Simulation summary

EAM (force field) run on Ti2WCo6Ni3 in R3m finished: cell volume per atom = 12 Å^3/atom
GGA-PBEsol run on Hf2Nb2B3 in C2/m, +2% equibiaxial strain in (001) finished: cell volume per atom = 15 Å^3/atom
PET-OMAD-S (machine-learned potential) run on BaCd2P2 in P-3m1, +1.5% equibiaxial strain in (11-20) finished: cell volume per atom = 25 Å^3/atom
HISS run on Cu3CS4 in I-42m, +1% uniaxial strain along [001] finished: cell volume per atom = 15 Å^3/atom
PET-OMAD-S (machine-learned potential) run on Pb4SSe2Te in P2/m finished: cell volume per atom = 29 Å^3/atom
GGA-PBEsol run on VPt3Zn2 in P4/mmm, -1.6% equibiaxial strain in (001) finished: cell volume per atom = 14 Å^3/atom
LDA run on KNaMgCdBi2 in Pmm2 finished: cell volume per atom = 29 Å^3/atom
r²SCAN run on YScNb3C4 in Cm, -2.4% equibiaxial strain in (001) finished: cell volume per atom = 13 Å^3/atom
HSE run on Nb5Pb in Cmmm finished: cell volume per atom = 19 Å^3/atom
r2SCAN+D3(BJ)-ATM run on C5H4N2O2 in P2_1/m, at a pressure of 2 GPa finished: cell volume per atom = 9 Å^3/atom; vs measured: C5H4N2O2 (P21/m) at ambient pressure: volume = 10.17 Å³/atom (293 K, diffraction)
r²SCAN run on Nb3WCN2 in Imm2 finished: cell volume per atom = 12 Å^3/atom
r2SCAN+D3(BJ) run on Mo2ReSSe5 in Cm, at 2 GPa finished: cell volume per atom = 19 Å^3/atom
GGA-PBEsol run on TaCoNi2Al4 in P4/mmm finished: cell volume per atom = 13 Å^3/atom
GGA-PBEsol run on Y6As2SbBi3 in C2/m, -1.5% uniaxial deformation along [100] finished: cell volume per atom = 27 Å^3/atom
r²SCAN run on La3RuSn in Pm-3m finished: cell volume per atom = 32 Å^3/atom
SevenNet-l3i5 (machine-learned potential) run on MgFeO2 in Pmmm (remark: doubtful) finished: cell volume per atom = 10 Å^3/atom
HSE run on Ba2Sr4N3H3 in C2/m, +0.5% biaxial strain in the (010) plane finished: cell volume per atom = 21 Å^3/atom
PET-OMAD-S+D3(BJ) (machine-learned potential) run on Sc6WO12 in R-3, -1.2% equibiaxial strain in (0001) finished: cell volume per atom = 11 Å^3/atom; vs measured: unstrained Sc6WO12 (R-3): volume = 11.64 Å³/atom (diffraction)
GGA-PBEsol run on ordered AlP0.8Sb0.2 in R3m finished: cell volume per atom = 22 Å^3/atom
rVV10 run on C4H6N6O3 in C2/c, at a pressure of 4 GPa finished: cell volume per atom = 8 Å^3/atom; vs measured: C4H6N6O3 (C2/c) at ambient pressure: volume = 9.76 Å³/atom (100 K, diffraction)
r²SCAN run on Cd4ZnSe3STe in C2, Imm2 atomic arrangement with 20% mixed pairs finished: cell volume per atom = 28 Å^3/atom
PET-OMat-S (machine-learned potential) run on MgBe3Ge4P8 in C2 finished: cell volume per atom = 19 Å^3/atom
r²SCAN run on PbZrPI in R3m finished: cell volume per atom = 30 Å^3/atom
GGA-PBEsol run on CaAuGe2 in Cmcm finished: cell volume per atom = 21 Å^3/atom